Benchmark for NH4(HF)7F (P21/c)

Volume: calculated: r2SCAN+rVV10 8.36 Å³/atom | lab: 9.36 Å³/atom (diffraction)